Calculated properties

GGA-PBEsol run on BaCoO6Ta in #149, on the lattice of BaTaRhO6 finished: mean distance to the nearest neighbour = 1.985 Å, mean distance from the Co site to its 6 nearest neighbours = 1.876 Å
r²SCAN+D3(BJ) run on AsS (arsenic monosulfide) in #15, at 1.5 GPa finished: volume = 23.0 Å³ per atom [observed: AsS (C2/c) at ambient pressure: volume 25.36 Å³/atom (diffraction)]
GGA-PBEsol run on Ag2Li2RhO4 in C2/m finished: net magnetic moment = 0.10 μB per atom
SCAN run on Al3As4In3P2 in #8, at 1.5 GPa finished: computed smallest direct gap = 1.378 eV
LDA run on Al4Ga4S4SeTe3 in #156 (remark: doubtful) finished: mean electron effective mass = 0.21 electron masses
HSE run on Li4CdN2 in C2/m, -1.2% biaxial strain in the (0001) plane finished: computed band gap = 1.38 eV
r²SCAN run on FeCo4Pt in P6/mmm finished: volume = 11.9 Å³ per atom
r²SCAN run on C10H8Cl2CuI2N2 in #2 finished: net magnetic moment = 0.04 μB per atom
r²SCAN run on AgLuSi in #189 finished: volume = 18.9 Å³ per atom
GGA-PBEsol run on Ge2SeTe, sheet, +3% uniaxial strain along a shortest lattice vector finished: hole mass (harmonic mean over directions) = 0.101 m_e, energy relative to the unstrained cell = 4.646 meV/atom, uniaxial stress, positive in tension = 1.190 N/m
LDA run on I5RbZn2 in #5 (remark: doubtful: it includes the strain energy of another functional's geometry) finished: formation energy = -1.05 eV per atom
r²SCAN run on Au2CuTe4Zr in #121 finished: formation energy = -0.25 eV per atom
GGA-PBEsol run on WCu7 in Fm-3m finished: density of states within about 0.2 eV of the Fermi level = 1.027 states/eV per atom, shear modulus (Hill average) = 59.59 GPa, Young's modulus (Hill average) = 161.2 GPa, elastic constant C11 = 222.9 GPa, elastic constant C12 = 162.5 GPa, elastic constant C44 = 93.69 GPa
GGA-PBEsol run on Ca10SSeTe8 in #21 finished: formation energy = -1.46 eV per atom
MACE-MPA-0 (machine-learned potential) run on Hf2Ni4Si4Zr in #71, +1% uniaxial strain along [001] finished: energy relative to the unstrained cell = 1.368 meV/atom, uniaxial stress, positive in tension = 3.055 GPa
HISS run on C4S2Sc8SeTe in #44 finished: computed band gap = 0.00 eV